First-principles data

Calculations on GaAl3N4 in Pm (Pm order with 42% unlike pairs) with MACE-MPA-0 (machine-learned potential) yield a cell volume per atom of 11 A^3/atom. With MACE-MPA-0+D3(BJ) (machine-learned potential), we obtain for Sb2WO6 in Aea2 (remark: doubtful: it relaxed to a cell whose proportions differ from the given one's by over 8%; without LO-TO splitting) an ω_max(Γ) of 975 1/cm. In experiments on Sb2WO6 (P-1), the highest zone-centre phonon is 884 cm⁻¹ (nanostructure, 295 K, Raman). With SevenNet-l3i5 (machine-learned potential), we obtain for thallium copper aluminum oxide (TlCuAl₂O₄) in No. 187 a second-order elastic constant C44 of 19.96 GPa and a Voigt-Reuss-Hill Poisson ratio ν_VRH of 0.323. Calculations on Nb4S7Se in Cm with PBE+D3(BJ) yield a ΔEf of -1.1 eV atom⁻¹. Calculations on SiGe in No. 156 with rVV10 (remark: doubtful) yield an average electron effective mass of 0.29 m_e. With GGA-PBEsol, we obtain for iron nickel oxide (Fe₃NiO₄) in No. 47 (+1% equibiaxial strain in (001)) (remark: doubtful) a magnetic moment of 1.7 μB per atom. With MACE-MPA-0 (machine-learned potential), we obtain for intermetallic Fe₅Pt₃Ni₄ in No. 6 (+2.4% equibiaxial strain in (001)) a cell volume per atom of 13 A^3/atom. With GGA-PBE, we obtain for InBSCl₄ in No. 216 a density of electronic states g(E) within roughly 0.2 eV on either side of the Fermi level of 1.800 states/eV per atom. With GGA-PBEsol, we obtain for hexagonal Na3Sb in P63/mmc (on the lattice of Na3Bi) an average nearest-neighbour interatomic distance of 3.158 Å and a mean distance d_avg of the 11 nearest atoms from the Sb site of 3.350 Å. With r²SCAN, we obtain for barium iron oxide (BaFeO₃) in No. 221 (strained +0.75% in shear between [001] and [110]) a density of electronic states g(E) within roughly 0.2 eV on either side of the Fermi level of 0.119 states/eV per atom, a spin polarization ratio near the Fermi energy of 81.11 %, a largest atomic spin magnetic moment of 3.288 μB, a strain energy of 0.262 meV atom⁻¹ and a τ of 0.927 GPa. Calculations on half-Heusler IrMnSb in F-43m with GGA-PBEsol yield a unit cell dimension a of 6.030 Å, a theoretical density of 11.18 g/cm^3, an average nearest-neighbour interatomic distance of 2.611 Å, a minimum distance from Sb to its nearest neighbors of 2.611 Å and a longest Sb–neighbour distance in the first coordination sphere of 2.611 Å. In the lab, it shows a = 6.164 Å (powder). Calculations on Nb₂Mo₂SSe₇ in No. 156 (-1% equibiaxial strain in (0001)) with PBE+D3(BJ) yield a relative change in the (0001) interplanar spacing of 0.392 %. Calculations on Ta2As3 in Pnma with GGA-PBE yield a density of electronic states g(E) within roughly 0.4 eV on either side of the Fermi level of 0.474 states/eV per atom. Calculations on SbGaSe2Te in Cm (+2% biaxial strain in the (100) plane) with PBE+D3 (remark: doubtful) yield a density of electronic states g(E) within roughly 0.2 eV on either side of the Fermi level of 0.157 states/eV per atom. With HSE06, we obtain for HfVGeO6 in P3m1 (at 10 GPa) a calculated energy gap of 0.0 eV. With GGA-PBE, we obtain for B₄AsSb₃ in No. 115 a theoretical density of 5.811 g/cm^3, an average nearest-neighbour interatomic distance of 2.225 Å, a unit cell dimension a of 3.654 Å, a cell parameter along the c axis of 10.35 Å and a mean distance d_avg of the 4 nearest atoms from the B site of 2.239 Å.